Formula	Symmetry	Theory	Remark	Result	expt.
Ba1 La2 O5 Zn1	No. 140	r2SCAN	-	volume 15.3 Å³/atom	volume 15.37 Å³/atom (diffraction)
Gd1 In3	No. 221	revPBE	in its own antiferromagnetic order	net moment 0.00 μB/atom	-